Formula & Space group & System & measured & Theory & Result \\
\hline
strontium calcium zirconium oxide SrCaZr$_2$O$_6$ & P4/mmm, tetragonal & - & - & PBE+U & mean electron mass 0.52 electron masses \\
KAsO$_2$ (potassium arsenite) & Pbcm, orthorhombic & +1% biaxial strain in the (100) plane & - & PBEsol & longest distance from As to its first shell of neighbours 1.868 Å; strain normal to the (100) plane -0.400 % \\
GdN & Fm-3m & - & GdN (Fm-3m): band gap 0.95 eV (film, 95 nm, optical absorption) & PBEsol+U & theoretical band gap 0.00 eV \\
NiPS$_3$ (nickel phosphorus trisulfide) & C2/m, monoclinic & +0.5% biaxial strain in the (001) plane & - & PBE+D3(BJ) & volume 17.8 Å³ per atom \\